First-principles data

crystal & symmetry & system & method & remark & result & experiment \\
\hline
NaSrAs & P-62m & (10-10) surface, 13.5 Å film & WC & - & E$_{vac}$ − E$_{CBM}$ 1.47 eV & - \\
AuCuAl$_4$(100) & I422 & 6.1 Å thin film & DFT (PBEsol) & - & work function φ 4.57 eV & - \\
CaMnBi$_2$ & P4/nmm & - & DFT (PBEsol) & not the ground state & total magnetic moment per atom 0.90 μ_B/atom & - \\
Bi$_2$OS$_2$ & P4/nmm & 2D sheet, layer number N = 1 & r²SCAN+D3(BJ) & - & calculated minimum direct band gap 1.155 eV & bulk Bi2OS2 (tetragonal layered, CeOBiS2 type, P4/nmm): band gap 0.99 eV (powder, diffuse reflectance) \\